Calculated properties

Crystal	Symmetry	System	experimental value	Method	Remark	Result
Ba5Sb3H	I4/mcm	-	-	diffusion Monte Carlo on cohesion (with LDA's fixed nodes)	-	atomisation energy per atom calculated with diffusion QMC 3.31 eV atom⁻¹
Co4AlGe3 (cobalt aluminum germanide)	R3, no. 146	-	-	r2SCAN meta-GGA	-	modulus of rigidity (G) 97 GPa; modulus of elasticity 246 GPa
V8Co intermetallic	I4/mmm, no. 139	-	-	r2SCAN meta-GGA	-	largest atomic magnetic moment 1.08 Bohr magnetons; net magnetization 0.05 T; Fermi-level spin polarization magnitude 14 %; energy gain of the FM state over the most stable alternative spin configuration 21 meV per magnetic atom
perovskite GdCrO3	-	-	optical gap = 3.21 eV (from a Tauc plot for a direct gap, at an unstated temperature, by diffuse reflectance, on a powder)	r2SCAN+U	-	theoretical band gap 2.95 eV
ScNi4As2 (scandium nickel arsenide)	P42/mnm, no. 136	double counting: fixed, bands: r2scan, kelvin: 600	-	r2SCAN+DMFT at 600 K with a fixed double counting	-	relative DMFT spectral weight of the magnetic ions at the poorer gap edge (taken as 0 for no gap or a gap set by a wide band) 0.00 %
Mn2CoAl2B2 (manganese cobalt aluminum boride)	Cmmm, no. 65	(150) facet	-	r2SCAN meta-GGA	-	work function Φ 5.09 eV
Ca4ZnO5 (calcium zinc oxide)	C2/m, no. 12	-	-	HSE06 hybrid DFT	-	theoretical band gap 5.00 eV
MnNi4Al3	R-3m	-	-	r2SCAN meta-GGA	-	bulk modulus 170 GPa
LiMo8O12(PO4)8	P-1, no. 2	-	-	r2SCAN+U	the magnetic order is undecided	magnetic moment per atom 0.02 Bohr magnetons per atom
ZnAlON(010)	Pmc21, no. 26	-	-	r2SCAN meta-GGA	-	ionization potential (IP) 5.72 eV
LiTm3In4 intermetallic	Im-3m, no. 229	-	-	r2SCAN meta-GGA	4f moments left out	magnetic moment per atom 0.00 Bohr magnetons per atom
AgFe(SeO4)2	C2/m, no. 12	-	-	r2SCAN+U	-	ΔE_f -0.91 eV atom⁻¹
Zn4Si2O7(OH)2·H2O	Imm2	-	-	r2SCAN meta-GGA	-	magnetic moment per atom 0.00 Bohr magnetons per atom
BaLaMgRuO6(103)	I-4, no. 82	-	-	r2SCAN meta-GGA	-	specific surface energy 1.35 J/m²
Rb2CdGeTe4	I-42m	-	-	r2SCAN+rVV10	-	ΔE_f -0.73 eV atom⁻¹
BaCu5As3 (barium copper arsenide)	Cmcm, no. 63	(010) facet	-	r2SCAN meta-GGA	-	specific surface energy 0.60 J/m²
CoRu7 intermetallic	P-6m2, no. 187	NM calculation	-	r2SCAN meta-GGA	-	ΔE_f 0.08 eV atom⁻¹
InGeS3	P-31m, no. 162	-	-	r2SCAN meta-GGA	-	density 3.98 g cm⁻³; formation energy with respect to competing phases 7 meV per atom; cohesive energy of the solid 3.59 eV atom⁻¹
Ag2Au2In intermetallic	C2/c, no. 15	(22-1) facet	-	r2SCAN meta-GGA	-	specific surface energy 0.84 J/m²
Fe4Ni intermetallic	I4/m, no. 87	(310) facet	-	r2SCAN meta-GGA	-	work function Φ 4.75 eV
Pb4SnTe5 (lead tin telluride)	R-3m, no. 166	-	-	r2SCAN+rVV10	-	density 7.81 g cm⁻³; formation energy with respect to competing phases 3 meV per atom; cohesive energy of the solid 3.29 eV atom⁻¹
GdTe2 (gadolinium telluride)	P4/nmm, no. 129	-	-	r2SCAN with spin-orbit coupling in second variation	-	r2SCAN m_orb at the site with the largest local moment 0.040 Bohr magnetons
V3Ru4Si (vanadium ruthenium silicide)	R-3m, no. 166	(11-26) facet	-	r2SCAN meta-GGA	-	specific surface energy 2.81 J/m²
Ba3Ti3O6(BO3)2	P-62m, no. 189	-	-	r2SCAN meta-GGA	-	theoretical band gap 2.64 eV
Heusler Co2TiAl(111)	Fm-3m, no. 225	-	-	r2SCAN meta-GGA	-	specific surface energy 2.86 J/m²
Mg2Ge (magnesium germanide)	P63/mmc, no. 194	-	Mg2Ge (Fm-3m): shear modulus = 46.9 GPa (single crystal, isotropic average of measured single-crystal elastic constants)	r2SCAN meta-GGA	-	modulus of rigidity (G) 15 GPa; modulus of elasticity 41 GPa
Ca2MoO4	Pbca	-	-	r2SCAN meta-GGA	-	V/N 13.1 Å³/atom
Ba2CaP2 (barium calcium phosphide)	P21/c, no. 14	-	-	r2SCAN+rVV10	-	magnetic moment per atom 0.00 Bohr magnetons per atom
Ba2NbO3N	Pnma, no. 62	-	-	r2SCAN meta-GGA	-	ΔE_f -2.58 eV atom⁻¹
defect chalcopyrite ZnGa2Te4	I-4, no. 82	-	-	r2SCAN meta-GGA	-	V/N 30.8 Å³/atom
1T-TiTe2	P-3m1	-	band gap = 0 eV (metallic, no gap)	r2SCAN+D4	-	theoretical band gap 0.00 eV
BaNi2(AsO4)2(0001)	R-3, no. 148	-	-	r2SCAN+U	-	specific surface energy 0.60 J/m²